Simulation summary

## zinc-blende ZnSe, (110) surface, 11.8 Å slab
r2SCAN meta-GGA results
ionisation energy: 5.9 eV
lab value: ionisation energy = 6.82 eV ((110) face)

## 2H β-GaSe, isolated sheet, thickness of 4 layers
HSE06@PBE results
ionisation energy: 5.6 eV
lab value: GaSe (P-6m2): ionisation energy = 5.4 eV (ultraviolet photoemission in ultrahigh vacuum)

## Ga<sub>2</sub>SeTe, isolated sheet
DFT (PBEsol) results
remark: doubtful
ionisation energy: 5.4 eV

## rhombohedral PbSiGe<sub>2</sub> (#160), (11-20) surface, 4.2 Å slab
PBE+D3(BJ) results
ionisation energy: 4.6 eV

## Bi2O2Se (I4/mmm), (101) surface, 7.4 Å film
r2SCAN meta-GGA results
ionisation energy: 5.0 eV
lab value: Bi2O2Se (I4/mmm): ionisation energy = 5.1 eV (n-type, valence band level)

## tetragonal Rb<sub>2</sub>BrI (#123), (110) surface, 7.1 Å slab
DFT (PBEsol) results
ionisation energy: 5.8 eV

## orthorhombic HfGeO<sub>4</sub> (#65), (100) surface, 13.2 Å slab
BLYP results
ionisation energy: 7.7 eV

## monoclinic WSSe (#8), isolated sheet, 1 monolayer
DFT-LDA results
remark: doubtful
ionisation energy: 5.9 eV

## In<sub>5</sub>GaTe<sub>6</sub>, isolated sheet
rSCAN results
ionisation energy: 5.6 eV

## stishovite (SiO<sub>2</sub>), (001) surface, 9.4 Å slab
r2SCAN+rVV10 results
ionisation energy: 7.0 eV
lab value: SiO2 (amorphous): ionisation energy = 9.4 eV

## ZrTiP2Cl2 (Pm), sheet, 3 layers
rVV10 results
remark: doubtful
ionisation energy: 6.5 eV

## B1 PbSe, (001) surface, 15.5 Å slab
optB88-vdW results
ionisation energy: 4.7 eV